* MgLi in P-6m2, biaxial ε_∥ = -0.75%, (10-10) plane: PBE lattice constant c 5.028 Å, theoretical density 1.232 g/cm^3, mean nearest-neighbour distance 3.080 Å, shortest bond length from Li to its first coordination sphere 3.080 Å, maximum first-shell bond length around lithium 3.120 Å, ε_zz (z normal to the (10-10) plane) 0.493 %
* MoSSe in P-6m2, ε_[11-20] = -0.5%, uniaxial: PBE+D3(BJ) lattice constant c 12.39 Å, theoretical density 6.242 g/cm^3, mean nearest-neighbour distance 2.461 Å, shortest bond length from S to its first coordination sphere 2.411 Å, maximum first-shell bond length around sulfur 2.415 Å, average strain perpendicular to the loading direction 0.090 %
* VNb2Ti2N5 in I4mm, biaxial ε_∥ = -2%, (100) plane: PBEsol lattice constant c 20.92 Å, theoretical density 7.051 g/cm^3, mean nearest-neighbour distance 2.059 Å, shortest bond length from Nb to its first coordination sphere 2.059 Å, maximum first-shell bond length around niobium 2.157 Å, ε_zz (z normal to the (100) plane) 1.803 %
* Chevrel-phase Mo6LiSe8, ε_[1-100] = +1%, uniaxial: PBEsol lattice constant c 11.30 Å, theoretical density 6.814 g/cm^3, mean nearest-neighbour distance 2.522 Å, average strain perpendicular to the loading direction -0.358 %
* Au5Sb in R32: PBEsol (remark: doubtful) lattice constant c 14.02 Å, mean nearest-neighbour distance 2.881 Å
* MoZrN2 in R-3m, ε_[1-100] = +4.5%, uniaxial: PBE lattice constant c 14.79 Å, theoretical density 7.978 g/cm^3, mean nearest-neighbour distance 2.224 Å, shortest bond length from Zr to its first coordination sphere 2.237 Å, maximum first-shell bond length around zirconium 2.280 Å, average strain perpendicular to the loading direction -1.737 %
* Ruddlesden-Popper Sr2TiO4 in I4/mmm, -1.5% biaxial strain in the (100) plane: r2SCAN lattice constant c 12.40 Å, theoretical density 5.117 g/cm^3, mean nearest-neighbour distance 2.084 Å, shortest bond length from Ti to its first coordination sphere 1.915 Å, maximum first-shell bond length around titanium 1.970 Å, ε_zz (z normal to the (100) plane) 0.920 %; vs measured: unstrained Sr2TiO4 (I4/mmm): density = 4.7 g/cm³; unstrained Sr2TiO4 (tetragonal layered perovskite, I4/mmm): a = 3.886, c = 12.592 Å (reference powder diffraction card, X-ray diffraction)
* Pb3O4 in P42/mbc, -2% uniaxial strain along [100]: PBEsol lattice constant c 6.660 Å, theoretical density 8.789 g/cm^3, mean nearest-neighbour distance 2.189 Å, shortest bond length from O to its first coordination sphere 2.148 Å, maximum first-shell bond length around oxygen 2.345 Å, average strain perpendicular to the loading direction 0.976 %; vs measured: unstrained Pb3O4 (minium, P42/mbc): density = 8.924 g/cm³ (X-ray density); unstrained Pb3O4 (tetragonal, P42/mbc): a = 8.815, c = 6.563 Å
* Zn5Er in P6/mmm, ε_[0001] = -1.5%, uniaxial: PBE lattice constant c 4.172 Å; vs measured: unstrained Zn5Er (P6/mmm): a = 5.388, c = 4.185 Å (diffraction)
* ordered SnS1.75Se0.25 in R3m, ε_[11-20] = +1.2%, uniaxial: PBEsol lattice constant c 17.86 Å, theoretical density 4.546 g/cm^3, mean nearest-neighbour distance 2.580 Å, shortest bond length from Se to its first coordination sphere 2.687 Å, maximum first-shell bond length around selenium 2.698 Å, average strain perpendicular to the loading direction -0.265 %
* Ga2Cd3Pt3 in Pmm2: PBE (remark: doubtful) lattice constant c 4.864 Å
* delta2-MoN, biaxial ε_∥ = -1.6%, (10-10) plane: PBEsol lattice constant c 5.560 Å, theoretical density 9.511 g/cm^3, mean nearest-neighbour distance 2.141 Å, shortest bond length from Mo to its first coordination sphere 2.141 Å, maximum first-shell bond length around molybdenum 2.146 Å, ε_zz (z normal to the (10-10) plane) 1.223 %; vs measured: unstrained MoN (phase not stated): density = 9180 kg/m³
* SrHI in P4/nmm: PBE+D3(BJ) (remark: doubtful) lattice constant c 8.156 Å; vs measured: a = 4.362, c = 8.433 Å (PbFCl type)
* P in Cmce, at 2 GPa: PBE+D3(BJ) (remark: doubtful) lattice constant c 3.942 Å; vs measured: P (orthorhombic black phosphorus (A17), Cmce): a = 3.313, b = 10.473, c = 4.374 Å (neutron powder diffraction, on the paper's own axes)
* ordered AlP0.5Sb0.5 in P-4m2, ε_[100] = +1.2%, uniaxial: PBE lattice constant c 5.839 Å, theoretical density 3.393 g/cm^3, mean nearest-neighbour distance 2.497 Å, shortest bond length from Al to its first coordination sphere 2.446 Å, maximum first-shell bond length around aluminum 2.642 Å, average strain perpendicular to the loading direction -0.295 %
* NiBiO3 in R3c, biaxial ε_∥ = +1.5%, (11-20) plane: PBE lattice constant c 13.62 Å, theoretical density 8.768 g/cm^3, mean nearest-neighbour distance 2.049 Å, shortest bond length from Ni to its first coordination sphere 1.964 Å, maximum first-shell bond length around nickel 2.033 Å, ε_zz (z normal to the (11-20) plane) -1.330 %
* ZnGaInO4 in R3m, ε_[11-20] = -2%, uniaxial: PBEsol lattice constant c 25.94 Å, theoretical density 6.399 g/cm^3, mean nearest-neighbour distance 1.980 Å, shortest bond length from Ga to its first coordination sphere 1.902 Å, maximum first-shell bond length around gallium 1.979 Å, average strain perpendicular to the loading direction 0.698 %; vs measured: ZnGaInO4 (amorphous): density = 5.9 g/cm³ (film, X-ray reflectivity)
* Ba4Hf2ZrTiO12 in I4mm, -1.5% uniaxial strain along [100]: PBE lattice constant c 8.390 Å, theoretical density 7.131 g/cm^3, mean nearest-neighbour distance 2.209 Å, shortest bond length from Ti to its first coordination sphere 1.910 Å, maximum first-shell bond length around titanium 2.163 Å, average strain perpendicular to the loading direction 0.403 %
* Ti2ZrBa3O9 in P4mm, ε_[100] = +1.2%, uniaxial: PBEsol lattice constant c 12.08 Å, theoretical density 6.158 g/cm^3, mean nearest-neighbour distance 2.148 Å, shortest bond length from Ti to its first coordination sphere 1.883 Å, maximum first-shell bond length around titanium 2.051 Å, average strain perpendicular to the loading direction -0.350 %
* ordered Mg0.25Cd0.5Zn0.25O in P3m1, biaxial ε_∥ = -1.2%, (10-10) plane: PBEsol lattice constant c 11.07 Å, theoretical density 5.680 g/cm^3, mean nearest-neighbour distance 2.031 Å, shortest bond length from Mg to its first coordination sphere 1.957 Å, maximum first-shell bond length around magnesium 2.035 Å, ε_zz (z normal to the (10-10) plane) 1.538 %
* α-GeTe in R3m, -1.6% biaxial strain in the (10-10) plane: PBEsol lattice constant c 10.28 Å, theoretical density 6.447 g/cm^3, mean nearest-neighbour distance 2.801 Å, shortest bond length from Te to its first coordination sphere 2.801 Å; vs measured: unstrained GeTe (R3m): density = 6.17 g/cm³ (single crystal, 298 K); unstrained GeTe (rhombohedral, R3m): a = 4.156, c = 10.663 Å
* Au4Cr in I4/m, ε_[100] = +1%, uniaxial: PBE lattice constant c 4.061 Å, theoretical density 16.01 g/cm^3, mean nearest-neighbour distance 2.874 Å, shortest bond length from Cr to its first coordination sphere 2.880 Å, maximum first-shell bond length around chromium 2.937 Å, average strain perpendicular to the loading direction -0.404 %
* PbSnI6 in R3, -2.4% uniaxial strain along [11-20]: r²SCAN+D3(BJ) lattice constant c 20.25 Å, theoretical density 5.386 g/cm^3, mean nearest-neighbour distance 2.928 Å, shortest bond length from I to its first coordination sphere 2.883 Å, maximum first-shell bond length around iodine 3.242 Å, average strain perpendicular to the loading direction 0.750 %
* ordered CoGe0.25Si0.75 in R3, ε_[11-20] = -1%, uniaxial: PBE lattice constant c 7.840 Å, theoretical density 7.228 g/cm^3, mean nearest-neighbour distance 2.332 Å, shortest bond length from Co to its first coordination sphere 2.316 Å, maximum first-shell bond length around cobalt 2.807 Å, average strain perpendicular to the loading direction 0.286 %